PET-OMat-S (machine-learned potential) gives cubic CsRbSeZn (space group No. 216) an atomic volume of 38.7 Å³ per atom.
r²SCAN+D3(BJ) gives monoclinic GaInSe2Te (space group No. 8) (-0.75% biaxial strain in the (001) plane) a longest Ga–neighbour distance in the first coordination sphere of 2.635 Å and a strain along the (001) plane normal of 0.448 %.
SCAN+rVV10 gives trigonal InS4Tl7 (space group No. 156) an atomic volume of 29.3 Å³ per atom.
r²SCAN-L predicts that cubic AlCoIrNb (space group No. 216) has a calculated bandgap energy of 0.00 eV.
LDA predicts that D022 niobium trialuminide (space group No. 139) has a density of states within about 0.4 eV of the Fermi energy of 0.171 states/eV per atom.
r2SCAN gives hexagonal Ga3Ge2Sc3Zn (space group No. 189) a lattice parameter along the a axis of 6.832 Å, a unit cell dimension c of 3.910 Å, a theoretical density of 5.828 g/cm^3 and a ⟨dNN⟩ of 2.638 Å.
LDA predicts that hexagonal Ag3Cu (space group No. 187) has a density of states within about 0.2 eV of the Fermi energy of 0.287 states/eV per atom, an arithmetic mean of the Voigt and Reuss shear moduli of 37.93 GPa, a Hill-averaged Young's modulus of 104.9 GPa, a C11 of 201.2 GPa, a C12 of 142.8 GPa and a C13 of 99.17 GPa.
PBEsol gives orthorhombic GaPdPt2 (space group No. 69) (remark: without LO-TO splitting) a highest-frequency Γ mode without LO–TO splitting of 238 cm⁻¹.
LDA gives Ga4PAs2Sb (space group P-4m2) an enthalpy of formation of -0.26 eV per atom.
PBEsol predicts that LaTaO4 (space group Cmc21) (remark: without LO-TO splitting) has a highest-frequency Γ mode without LO–TO splitting of 817 cm⁻¹. In experiments on LaTaO4 (P21/c), the highest zone-centre phonon is 832 cm⁻¹ (polycrystal, 97.5% dense, infrared reflectivity fit).
HSE06 predicts that orthorhombic Ge2MoSi2Ti (space group No. 38) has a density of states within about 0.2 eV of the Fermi energy of 0.330 states/eV per atom.
r2SCAN predicts that rhombohedral InO6ScZn3 (space group No. 160) has a theoretical density of 5.467 g/cm^3, a ⟨dNN⟩ of 1.990 Å, a lattice parameter along the a axis of 3.384 Å, a unit cell dimension c of 41.53 Å and a mean distance d_avg of the 5 nearest atoms from the In site of 2.051 Å.
r2SCAN gives rhombohedral Lu2MgO6Sn (space group No. 148) (on the lattice of MgLa2SnO6) a ⟨dNN⟩ of 2.111 Å and a mean distance d_avg of the 3 nearest atoms from the Lu site of 2.201 Å.
PET-MAD-S 1.6 (machine-learned potential) gives rhombohedral Pb3S3Se2Zn2 (space group No. 166) (remark: without LO-TO splitting) a highest-frequency Γ mode without LO–TO splitting of 256 cm⁻¹.
r²SCAN+SOC predicts that hexagonal cobalt monoboride (space group No. 187) (on the lattice of RuB) has a total magnetic moment per atom of 0.50 μB/atom.
HSE06 predicts that Mg2LaYPd2Si4 (space group C222) has a bulk modulus B of 102 GPa.